Task: estimate the DFT-PBE result for AgAl₃Ni (space group #156).
Answer: unit-cell parameter a 4.224 Å, c-axis length 15.44 Å, density ρ 5.170 g/cm³, mean nearest-neighbour (NN) spacing 2.468 Å, min. Al–1NN distance 2.371 Å and distance from aluminum to the furthest atom in its first coordination sphere 2.947 Å

Task: estimate the HSE06@PBE result for a sheet of BiSbTe3 (+1.5% biaxial strain in its plane).
Answer: CBM depth below vacuum 4.34 eV

Task: estimate the HSE06@PBE result for InGaAl4N6 (space group Cm).
Answer: theoretical minimum direct band gap 3.712 eV

Q: What does DFT-PBEsol give for BaO₆SrTi₂ (space group #107) (ε_[100] = -1%, uniaxial)?
A: The mean atomic volume is 12.3 Å^3/atom.

Task: estimate the DFT-PBEsol result for Sc2GaN3 (space group I4/mmm).
Answer: arithmetic mean of the Voigt and Reuss shear moduli 144.5 GPa, isotropic Young's modulus in the Voigt–Reuss–Hill (VRH) scheme 352.7 GPa, second-order elastic constant C11 418.0 GPa, second-order elastic constant C12 69.47 GPa and second-order elastic constant C13 137.3 GPa

Q: What does r²SCAN+rVV10 give for a two-dimensional (2D) nanosheet of Ge₂SeSn₂Te₃ (remark: doubtful)?
A: The CBM depth below vacuum is 3.62 eV.

Q: What does SevenNet-0 (machine-learned potential) give for InGa5N6 (space group Cm) (-1% biaxial strain in the (001) plane)?
A: The mean atomic volume is 12.3 Å^3/atom.

Q: What does DFT-PBE give for Ti3V2CN4 (space group R3m) (at 6 GPa)?
A: The density of electronic states g(E) within roughly 0.2 eV on either side of the Fermi level is 0.477 states/eV per atom.

Task: estimate the DFT-r2SCAN result for a two-dimensional (2D) nanosheet of S₂V (under an in-plane biaxial strain of -1.2%).
Answer: theoretical E_g 0.00 eV

Task: estimate the DFT-PBEsol result for Ga₂InN₄Sc (space group #160).
Answer: density ρ 6.913 g/cm³, mean nearest-neighbour (NN) spacing 2.182 Å, unit-cell parameter a 3.124 Å, c-axis length 30.29 Å and avg. NN distance at the Ga site (6 neighbors) 2.160 Å

Q: What does DFT-PBEsol give for Cr3Fe3Sn2 (space group Amm2)?
A: The unit-cell parameter a is 4.232 Å, the lattice constant b is 5.374 Å, the c-axis length is 9.487 Å, the density ρ is 8.636 g/cm³ and the mean nearest-neighbour (NN) spacing is 2.433 Å.

Task: estimate the DFT-PBEsol result for Nb2SnO6 (space group P-3m1) (on the lattice of Nb2TiO6).
Answer: theoretical E_g 0.00 eV
Measurements on unstrained Nb2SnO6 (C2/c) find an optical gap of 2.33 eV (roughly, with about 2.45 eV in most powders from a flux, at an unstated temperature, by diffuse reflectance).

Task: estimate the DFT-PBEsol result for CdMg₂O₆Zn₃ (space group #8) (-0.5% isotropic strain within the (001) plane).
Answer: distance from cadmium to the furthest atom in its first coordination sphere 2.163 Å and lattice strain Δd/d_0 of the (001) planes 0.750 %

Task: estimate the DFT-PBE result for AgBi₄LiNd₂ (space group #115).
Answer: formation energy -0.62 eV/atom

Task: estimate the DFT-PBEsol result for AgAu₃O₂ (space group #166) (remark: without LO-TO splitting).
Answer: maximum zone-center phonon frequency (no LO-TO splitting) 565 1/cm

Q: What does DFT-PBEsol give for ordered Sn₀.₂₅Si₀.₂₅Ge₀.₅ (space group #160)?
A: The unit-cell parameter a is 4.117 Å, the c-axis length is 40.50 Å, the density ρ is 4.895 g/cm³, the mean nearest-neighbour (NN) spacing is 2.476 Å, the min. Ge–1NN distance is 2.389 Å and the distance from germanium to the furthest atom in its first coordination sphere is 2.648 Å.

Task: estimate the DFT-PBE result for Ge₂HfNi (space group #31) (ε_[001] = +1.2%, uniaxial).
Answer: density of electronic states g(E) within roughly 0.2 eV on either side of the Fermi level 0.391 states/eV per atom

Task: estimate the DFT (LDA) result for B2 AuZn (space group Pm-3m) (at 10 GPa).
Answer: density of electronic states g(E) within roughly 0.2 eV on either side of the Fermi level 0.230 states/eV per atom and average v_F 14.66 10⁵ m/s

Q: What does optB88-vdW give for a two-dimensional (2D) nanosheet of FeS (+1.5% in-plane uniaxial strain perpendicular to the shortest lattice vector)?
A: The WF is 4.92 eV.

Q: What does DFT-PBEsol give for SnGeSi2O8 (space group P1) (+1.2% biaxial strain in the (001) plane)?
A: The strain-induced change in total energy is -0.021 meV/atom and the average in-plane normal stress (+ tensile, − compressive) is 0.335 GPa.

Task: estimate the DFT-PBEsol result for As₄Li₄NiPd (space group #12) (+0.5% isotropic strain within the (001) plane).
Answer: density of electronic states g(E) within roughly 0.2 eV on either side of the Fermi level 0.197 states/eV per atom, strain-induced change in total energy 0.247 meV/atom and average in-plane normal stress (+ tensile, − compressive) 0.582 GPa

Task: estimate the HSE06@PBE result for hexagonal GaN (ε_[112̄0] = +1%, uniaxial).
Answer: theoretical minimum direct band gap 2.859 eV
When unstrained GaN (P63mc) is measured, the band gap is 3.39 eV (300 K).

Task: estimate the BLYP result for Co₃Fe (space group #65) (ε_[001] = +2.25%, uniaxial).
Answer: net spin moment 1.87 Bohr magnetons per atom

Q: What does MACE-MPA-0 (machine-learned potential) give for ordered Sn₀.₅Si₀.₅O₂ (space group #216) (external pressure of 1.5 GPa)?
A: The mean atomic volume is 22.6 Å^3/atom.

Q: What does rigid-ion Morse (force field) give for AlO₃Sc (space group #146) (R3-ordered, unlike-pair fraction 50%)?
A: The incompressibility is 236 GPa.
When AlO3Sc (GdFeO3-type perovskite, Pnma) is measured, the bulk modulus is 218 GPa (isothermal, from high-pressure compression).

Q: What does DFT-PBE give for HfO₆Sr₂Ti (space group #87) (ε_[110] = +1%, uniaxial)?
A: The c-axis length is 8.100 Å, the density ρ is 6.293 g/cm³, the mean nearest-neighbour (NN) spacing is 2.125 Å, the min. Hf–1NN distance is 2.074 Å, the distance from hafnium to the furthest atom in its first coordination sphere is 2.092 Å and the mean lateral strain ε_lat is -0.206 %.

Task: estimate the DFT-PBEsol result for Ge₃LiSr₂ (space group #58) (ε_[010] = -1%, uniaxial).
Answer: density of electronic states g(E) within roughly 0.4 eV on either side of the Fermi level 0.251 states/eV per atom, strain-induced change in total energy 0.603 meV/atom and uniaxial stress (+ tensile, − compressive) -0.800 GPa

Q: What does PET-OMAD-S+D3(BJ) (machine-learned potential) give for ordered Cd₀.₂₅Mg₀.₇₅S (space group #38)?
A: The mean atomic volume is 23.3 Å^3/atom.

Q: What does PET-OMat-S+D3(BJ) (machine-learned potential) give for Al₅As₇Ga₂ (space group #5) (+1.5% isotropic strain within the (100) plane)?
A: The mean atomic volume is 23.2 Å^3/atom.

Task: estimate the DFT-PBEsol result for CrN (space group #139) (+1.2% isotropic strain within the (100) plane) (remark: doubtful).
Answer: density of electronic states g(E) within roughly 0.4 eV on either side of the Fermi level 0.634 states/eV per atom

Q: What does PBE+D3(BJ) give for ordered InTe₀.₅Se₀.₅ (space group #160) (remark: without LO-TO splitting)?
A: The maximum zone-center phonon frequency (no LO-TO splitting) is 207 1/cm.

Task: estimate the DFT-PBEsol result for C40 VGe2 (space group P6422).
Answer: density of electronic states g(E) within roughly 0.2 eV on either side of the Fermi level 0.635 states/eV per atom